Calculated properties

orthorhombic CuGeSi₃As₃ in Pmn2₁ | r²SCAN | mean atomic volume: 20.9 Å3/atom
rhombohedral IrSbO₃ in R-3 | r2SCAN+rVV10 | mean atomic volume: 15.0 Å3/atom
Ti2Os3Si in I4/mmm | r²SCAN | mean atomic volume: 13.9 Å3/atom
orthorhombic Ta₃Ir₁₂Ge₂ in C222 | GGA-PBEsol | mean atomic volume: 15.0 Å3/atom
Ta3Rh2PtAl2Sb in I-4m2 | r2SCANh | mean atomic volume: 18.4 Å3/atom
BeAl2O4 in Fd-3m | HSEsol | mean atomic volume: 8.0 Å3/atom [experiment: BeAl2O4 (Pnma): volume 8.12 Å³/atom (298 K, diffraction)]
hexagonal Mo₁₇ReS₃₆ in P-6m2 | HSE06+D3 | mean atomic volume: 16.6 Å3/atom
LiAlSnSiN4 in I-4 | r²SCAN | mean atomic volume: 11.2 Å3/atom
α-ThC2 in C2/c | r²SCAN | mean atomic volume: 15.7 Å3/atom [experiment: volume 14.69 Å³/atom (diffraction)]
AgBeGaTe3 in Cc | r2SCAN+rVV10 | mean atomic volume: 27.3 Å3/atom
monoclinic Bi₂CuHf₄S₁₁Cl in P2₁/m | r2SCAN+rVV10 | mean atomic volume: 22.8 Å3/atom
monoclinic LaBiO₄ in P2₁/c | r²SCAN | mean atomic volume: 14.9 Å3/atom
tetragonal BaSrSi₂P₄ in I-4 | HSEsol | mean atomic volume: 23.1 Å3/atom
Al2WO6 in P42/mnm | r2SCAN+U | mean atomic volume: 9.6 Å3/atom
orthorhombic Ca₇Al₄Ge₆ in Amm2 | r²SCAN | mean atomic volume: 24.2 Å3/atom
hexagonal Y₇HfB₁₆ in P6/mmm | r²SCAN | mean atomic volume: 11.8 Å3/atom